Within optPBE-vdW, tetragonal TaO (tantalum oxide) [P4/nmm] is found to have an average DOS within approximately ±0.2 eV of the Fermi level of 0.659 states/eV per atom and an average electron speed at the Fermi level of 3.727 10⁵ m/s.
anatase TiO2 was studied in DFT-HSE06, where its calculated band gap equals 3.62 eV. When it is measured, the band gap is 3.14 eV (anatase, powder, single-beam photoacoustic spectroscopy).
orthorhombic BaMnSnSb (barium manganese tin antimonide) [Cmcm] was studied in MACE-MPA-0 (machine-learned potential), where its volume equals 29.1 Å^3/atom.
tetragonal IrCu8 intermetallic [I4/mmm] was studied in PET-MAD-S 1.6 (machine-learned potential) (remark: without LO-TO splitting), where its highest optical phonon frequency at Γ equals 232 cm^-1.